Computed values

With r²SCAN+rVV10, we obtain for Rb2K2HgSb2 (space group R-3m) a calculated band gap of 1.17 eV.

With r²SCAN+rVV10, we obtain for rhombohedral potassium lead cadmium iodide (K2PbCdI6) (space group No. 146) a volume of 42.2 Å³/atom.

Calculations on K2TlGaI4 (space group P2/m) with r²SCAN+rVV10 yield an energy above hull of 68 meV/atom, a cohesive energy of 2.70 eV/atom, a density of 4.36 g/cm³ and a formation energy with spin-orbit coupling of -1.041 eV/atom.

Calculations on rhombohedral B15CaK7O30Y2 (space group No. 155) with DFT-r2SCAN yield a field gradient Vzz (Ca) of -3.81 ×10²¹ V/m², a field gradient's asymmetry (Ca) of 0.00, a quadrupole coupling size (Ca) of 3.75 MHz, a highest NQR line (Ca) of 0.804 MHz, a field gradient Vzz (Y) of -3.06 ×10²¹ V/m² and a field gradient's asymmetry (Y) of 0.00.

With DFT-r2SCAN, we obtain for the 119Sn Mössbauer spectrum of tetragonal platinum tin germanide (Pt5SnGe) (space group No. 123) an isomer shift against CaSnO3 or SnO2 (Sn) of 1.28 mm/s, a quadrupole splitting (Sn) of -0.05 mm/s, a field gradient Vzz (Sn) of 0.58 ×10²¹ V/m² and a field gradient's asymmetry (Sn) of 0.00.

Calculations on tetragonal Ba-Mg-Al compound BaMg2Al2 (space group No. 139) with DFT-r2SCAN yield an interband ε2 (0.5 eV) of 25, an interband ε2 (0.75 eV) of 21, an interband ε2 (1 eV) of 22, an interband ε2 (1.25 eV) of 15, an interband ε2 (1.5 eV) of 21 and an interband ε2 (2 eV) of 17.

With DFT-r2SCAN, we obtain for orthorhombic Sc-Ni-Al compound ScNiAl2 (space group No. 63) a quadrupole coupling size (Ni) of 9.80 MHz, a highest NQR line (Ni) of 5.00 MHz, a field gradient Vzz (Al) of 1.75 ×10²¹ V/m², a field gradient's asymmetry (Al) of 0.13, a quadrupole coupling size (Al) of 6.19 MHz and a highest NQR line (Al) of 1.85 MHz.

With r²SCAN+rVV10, we obtain for rhombohedral francium potassium silver phosphide (FrK2Ag3P2) (space group No. 166) a distance to the next valence band of 0.00 eV.

Calculations on trigonal potassium neptunium molybdenum oxide (KNpMoO6) (space group No. 163) with DFT-r2SCAN yield a sizes of spin moments (with spin-orbit coupling, Np) of 1.32 μB, a sizes of spin moments (with spin-orbit coupling, Mo) of 0.30 μB and a net spin moment (with spin-orbit coupling) of 1.87 μB per formula unit.

With r²SCAN+U, we obtain for FeWO4 (space group Pbcn) a mean spins with what they induce (Fe) of 4 μB.

With r²SCAN shifted to the HSE06 gap, we obtain for α-cristobalite AlO4P a refractive index at long wavelengths of 1.46, an electronic permittivity of 2.13, a refractive index at 589 nm of 1.47, a birefringence at long wavelengths of 0.006, a birefringence at 589 nm of 0.006 and a Abbe number of 90. In the lab, AlO4P (P3221) shows an electronic permittivity of 2.35 (along c, optical value quoted from Weber's handbook). In the lab, AlO4P (berlinite, P3121) shows a refractive index of 1.524 (mean of ordinary and extraordinary indices, wavelength not clearly stated).

Calculations on tetragonal Y-Pd-In compound Y2PdIn8 (space group No. 123) with DFT-r2SCAN (remark: metallic, and in good metals electrons carry most of the heat) yield a bulk over shear modulus of 2.23, a longitudinal sound speed of 3.74 km/s, a transverse sound speed of 1.98 km/s, a mean sound speed of 2.21 km/s, a Debye temperature of 229 K and a minimum lattice thermal conductivity of 0.52 W/(m K).

With DFT-r2SCAN, we obtain for tetragonal calcium manganese ruthenium arsenide (CaMnRuAs2) (space group No. 119) a formation energy of -0.70 eV/atom.

Calculations on Li4Sc3PaS8 (space group R-3m) with DFT-r2SCAN yield a plasma frequency of 1.65 eV, a rms Fermi velocity of 2.25 ×10⁵ m/s, a resistivity times mean free path of 44.3 ×10⁻¹⁶ Ω m², a lowest plasma frequency of 1.60 eV, a highest plasma frequency of 1.73 eV and a resistivity times mean free path along best axis of 40.6 ×10⁻¹⁶ Ω m².

With DFT-r2SCAN, we obtain for orthorhombic palladium zirconium nitride (PdZr6N4) (space group No. 63) an electrons per atom (filled shells, Pd 4d) of 9.1, a band centre from the Fermi level (filled shells, Pd 4d) of -4.05 eV, an electrons per atom (filled shells, Zr 4d) of 2.7, a band centre from the Fermi level (filled shells, Zr 4d) of -3.14 eV, an electrons per atom (filled shells, N 2p) of 4.1 and a band centre from the Fermi level (filled shells, N 2p) of -5.16 eV.

Calculations on K4Cu3MgF12 (space group Cmmm) with r²SCAN+U yield a nearest neighbours (Cu–F) of 1.93 Å, a nearest neighbours (Mg–F) of 1.94 Å and a nearest neighbours (K–F) of 2.77 Å.

Calculations on hexagonal radium manganese oxide (RaMnO3) (space group No. 194) with DFT-r2SCAN yield a mean spins with what they induce (Mn) of 2.82 μB.

Calculations on tetragonal Ti-Ni-Ag compound Ti8Ni3Ag (space group No. 123) with DFT-r2SCAN yield a field gradient Vzz (Ag) of -5.19 ×10²¹ V/m² and a field gradient's asymmetry (Ag) of 0.00.

With DFT-r2SCAN, we obtain for hexagonal Mn-Cu-Ga compound MnCu6Ga (space group No. 187) a bulk modulus of 143 GPa.

With DFT-r2SCAN, we obtain for trigonal As2C2TaTi3 (space group No. 156) a reflectance (450 nm) of 46 %, a reflectance (550 nm) of 46 %, a reflectance (633 nm) of 47 % and a reflectance (650 nm) of 48 %.

Calculations on cubic K2Ni2O12S3 (space group No. 198) with DFT-HSE06 yield a calculated least direct gap of 5.54 eV.

Calculations on NaPrS2 (space group R-3m) with DFT-r2SCAN yield an electrons per atom (filled shells, Pr 5d) of 1.8, an electrons per atom (filled shells, S 3p) of 4.9 and a band centre from the valence band top (filled shells, S 3p) of -1.28 eV.

With DFT-r2SCAN, we obtain for tetragonal ordered Zr3In0.25Al0.75 (space group No. 123) a plasma frequency of 3.36 eV, a rms Fermi velocity of 3.67 ×10⁵ m/s, a resistivity times mean free path of 16.5 ×10⁻¹⁶ Ω m², a lowest plasma frequency of 3.24 eV, a highest plasma frequency of 3.42 eV and a resistivity times mean free path along best axis of 15.8 ×10⁻¹⁶ Ω m².

With r²SCAN+rVV10, we obtain for cubic rubidium cerium protactinium sulfide (Rb4CePa3S12) (space group No. 229) a permittivity at 633 nm (ε1) of 8.1 and a permittivity at 633 nm (ε2) of 2.8.

With DFT-HSE06, we obtain for tetragonal rubidium ytterbium iodide (Rb2YbI4) (space group No. 139) a calculated least direct gap of 3.12 eV, a calculated band gap with spin-orbit coupling of 2.51 eV and a calculated least direct gap with spin-orbit coupling of 2.51 eV.

Calculations on monoclinic barium gold nitride (Ba8AuN2) (space group No. 12) with r²SCAN+rVV10 yield a formation energy of -0.45 eV/atom.

With DFT-r2SCAN, we obtain for cubic Sc-Co-Ni compound Sc2CoNi (space group No. 225) a plasma frequency of 4.75 eV, a rms Fermi velocity of 6.26 ×10⁵ m/s, a resistivity times mean free path of 14.0 ×10⁻¹⁶ Ω m² and a spin polarisation of current of 87 %.

With r²SCAN+rVV10 shifted to the HSE06 gap, we obtain for monoclinic barium copper neptunium selenide (BaCuNpSe3) (space group No. 11) a refractive index at long wavelengths of 2.70, an electronic permittivity of 7.28, a refractive index at 589 nm of 2.82, a birefringence at long wavelengths of 0.327, a birefringence at 589 nm of 0.456 and an onset of direct absorption at 1 per μm of 1.28 eV.

Calculations on monoclinic barium cadmium ruthenium oxide (Ba4CdRu3O12) (space group No. 12) with DFT-r2SCAN yield a nearest neighbours (Ru–O) of 1.89 Å, a nearest neighbours (Cd–O) of 2.22 Å and a nearest neighbours (Ba–O) of 2.76 Å.

Calculations on SrErInBr6 (space group P-31c) with r²SCAN+rVV10 yield a volume of 36.5 Å³/atom.

With DFT-r2SCAN, we obtain for orthorhombic praseodymium rhodium carbide (PrRhC2) (space group No. 38) (remark: metallic, and in good metals electrons carry most of the heat) a bulk over shear modulus of 2.04, a longitudinal sound speed of 5.74 km/s, a transverse sound speed of 3.13 km/s, a mean sound speed of 3.49 km/s, a Debye temperature of 424 K and a minimum lattice thermal conductivity of 1.1 W/(m K).

With r²SCAN+rVV10, we obtain for monoclinic cesium rubidium iodide (Cs5RbI6) (space group No. 12) a formation energy of -1.75 eV/atom.